Compound	Space group	System	Method	Remark	Result	lab value
cubic perovskite KMgF3	-	substitutional Cs impurity at the K site, 1 of 7 replaced	PBE+D3(BJ)	doubtful: it includes the strain energy of another functional's geometry	substitution energy 0.62 eV	-
Hf2WTiC4	C2/m	(010) surface, 7.9 Å film	DFT (r2SCAN)	doubtful: it includes the strain energy of another functional's geometry	surface energy 3.33 J/m²	-
CoNiSi2	Pmc21, No. 26	(010) face, 11.5 Å thick	DFT (PBE)	-	work function 3.90 eV	-
GaAl4P5	R3m	(11-20) surface, 7.7 Å film	DFT (PBEsol)	-	ionization potential 5.69 eV	-
ordered AlP0.75As0.25	Amm2, No. 38	substitutional Pb impurity at the Al site (next to 1 As and 3 P), 1 of 16 replaced	MACE-MPA-0+D3(BJ) (machine-learned potential)	-	substitution energy 2.23 eV	-
ordered BeBr1.5Cl0.5	Cm, No. 8	-	DFT (LDA)	doubtful: it includes the strain energy of another functional's geometry	formation energy -1.37 eV per atom	-
Ti2ZrCN2	I4mm	-	PET-OMat-S (machine-learned potential)	-	elastic constant C44 144.7 GPa; Poisson's ratio (Hill average) 0.234; longitudinal speed of sound in a polycrystal 8.862 km/s; transverse speed of sound in a polycrystal 5.225 km/s; elastic Debye temperature 780.1 K	-
Li2TaNbO6	R-3	(11-20) surface, 7.8 Å film	DFT (PBE)	-	electron affinity 4.20 eV	-
ordered Zr0.5Ti0.5Si2	Amm2, No. 38	-	DFT (PBE)	-	lattice constant a 3.627 Å; lattice constant b 3.622 Å; lattice constant c 14.23 Å; density 4.466 g/cm³; mean distance to the nearest neighbour 2.544 Å; shortest distance between two atoms 2.409 Å	-
Ge3SSeTe	P3m1, No. 156	2D sheet, 1L	HSE03	doubtful	ionization potential 5.76 eV	-
Ta2VC3	P-3m1, No. 164	(10-10) face, 10.8 Å thick	revPBE	-	density of states within about 0.2 eV of the Fermi level 0.370 states/eV per atom	-
K2RhF6	-	slab cut parallel to the (10-10) plane, thickness ≈ 10 Å	DFT (r2SCAN)	-	net magnetic moment 0.11 μB per atom	-
Al2Si2O7	C2/c, No. 15	(001) face, 4.4 Å thick	optB88-vdW	-	ionization potential 6.53 eV	-
TiVSi4	P21/m, No. 11	-	DFT (PBEsol)	doubtful: it includes the strain energy of another functional's geometry	formation energy -0.52 eV per atom	-
CdGeN2	P3m1, No. 156	(11-20) face, 9.8 Å thick	WC	-	ionization potential 4.91 eV	-
In3Al4GaAs8	Amm2, No. 38	-	DFT (LDA)	-	density 4.843 g/cm³; mean distance to the nearest neighbour 2.470 Å; lattice constant a 4.086 Å; lattice constant b 16.34 Å; lattice constant c 11.52 Å; mean distance from Ga to its 4 nearest neighbours 2.458 Å	-
KSr2AsI2	P-6m2, No. 187	(11-20) face, 9.0 Å thick	DFT (PBEsol)	-	ionization potential 3.22 eV	-
C40 NbSi2	-	-	DFT (PBEsol)	-	volume 14.4 Å³ per atom	volume = 14.60 Å³/atom (diffraction)
InAlO3	Cc, No. 9	-	SevenNet-l3i5 (machine-learned potential)	-	volume 15.5 Å³ per atom	-
AlIn2Ga5As8	I-4m2, No. 119	-	DFT (PBE)	doubtful: it includes the strain energy of another functional's geometry	energy of mixing from InGa3As4 and Al3InAs4 in the P-43m structure 0.807 meV/atom	-
W3GeSi5	Fmm2, No. 42	substitutional Al impurity at the Si site (next to 3 Ge, 2 Si and 5 W), 1 of 15 replaced	DFT (PBEsol)	-	substitution energy 0.17 eV	-
TiAl	Pmmm, No. 47	(110) face, 4.7 Å thick	DFT (PBEsol)	-	surface energy 1.55 J/m²	-
cinnabar (HgS)	P3221, No. 154	substitutional As impurity at the S site, 1 of 12 replaced	SCAN	-	net spin moment of the cell 1 μB; largest spin moment on one atom 0.318 μB	-
marcasite-type NiAs2	-	(100) face, 11.7 Å thick	DFT (PBE)	-	density of states within about 0.2 eV of the Fermi level 0.362 states/eV per atom	-
rhombohedral MoB2	-	substitutional C impurity at the B site (site 1 of 2), 1 of 16 replaced	DFT (PBE)	doubtful: it includes the strain energy of another functional's geometry	substitution energy 1.35 eV	-
LuF3	P-3m1, No. 164	(11-20) face, 5.8 Å thick	DFT (r2SCAN)	-	calculated band gap 6.53 eV	-
Ru4Co3	R-3m	-	SevenNet-l3i5 (machine-learned potential)	-	lowest optical phonon at the zone centre (negative if imaginary) 43.04 cm⁻¹	-
TiMoAl6	C2/m, No. 12	-	PET-OMat-S (machine-learned potential)	-	lowest optical phonon at the zone centre (negative if imaginary) 166.3 cm⁻¹	-
NbWAl6	P4/mmm	neutral Al vacancy (next to 8 Al, 2 Nb and 2 W), 32-atom cell	MS2	-	density of states within about 0.4 eV of the Fermi level 0.276 states/eV per atom	-
ordered In0.5Ga0.5N	R3m, No. 160	neutral Ga vacancy defect, relative to the pure elements, supercell of 28 atoms	DFT (PBEsol)	-	formation energy 7.10 eV	-
LiFeSSe	P3m1, No. 156	(11-20) face, 3.5 Å thick	DFT (PBEsol)	doubtful: it includes the strain energy of another functional's geometry	surface energy 0.16 J/m²	-
RuCu4Al10	R-3m	-	DFT (PBE)	-	density of states within about 0.4 eV of the Fermi level 0.340 states/eV per atom	-